Simulation summary

rock-salt TiC (Fm-3m), +1.6% biaxial strain in the (110) plane
functional: GFN1-xTB (tight binding)
volume: 10.0 A^3/atom
measured: unstrained TiC (Fm-3m): volume 10.13 Å³/atom (diffraction)

B2 IrAl
functional: DFT-PBEsol
E_form: -0.93 eV per atom
measured: formation enthalpy -185.5 kJ/mol (powder, direct synthesis calorimetry)

galena (PbS)
functional: DFT-PBE
bulk modulus B0: 53 GPa
measured: bulk modulus 52.9 GPa

rock-salt PbTe (#225), under 2 GPa
functional: DFT-PBEsol
isotropic shear modulus μ (Hill approximation): 29.90 GPa
E_VRH: 75.71 GPa
elastic constant C11: 151.2 GPa
elastic constant C12: 5.34 GPa
elastic constant C44: 14.81 GPa
measured: PbTe (Fm-3m) at ambient pressure: Young's modulus 54.1 GPa (300 K, ultrasonic pulse-echo), C11 107.95 GPa (single crystal, 303.2 K), C12 4.38 GPa (10 K, measured by Houston et al.); PbTe (cubic, Fm-3m) at ambient pressure: shear modulus 22 GPa (polycrystal, 293 K); PbTe (rock salt, Fm-3m) at ambient pressure: C44 13.43 GPa (300 K)

Tl2Bi2TeSe3 (#8)
functional: DFT-PBEsol
density ρ: 8.250 g/cc
mean NN distance: 3.019 Å
unit-cell edge length a: 15.17 Å
lattice parameter b: 4.305 Å
c-axis lattice parameter: 7.442 Å
conventional-cell β: 99.24 °

TiGe3 (#139)
functional: rev-vdW-DF2
remark: without LO-TO splitting
highest Γ-point phonon frequency: 207 cm⁻¹

Cd2ZnS2Se (#119)
functional: DFT-PBEsol
lowest q = 0 optical phonon frequency ν_opt (minus sign if imaginary): 41.05 cm⁻¹
Tr(κL)/3 at 300 K: 5.848 W/m·K
lattice thermal conductivity perpendicular to the c axis at 300 K: 6.586 W/m·K
lattice thermal conductivity (κxx + κyy + κzz)/3 at 300 K with one isotope per element: 5.996 W/m·K

NiAs-type SnCu
functional: DFT-PBE
density of electronic states g(E) within roughly 0.2 eV on either side of the Fermi level: 0.337 states/eV per atom
⟨vF⟩: 11.01 10⁵ m/s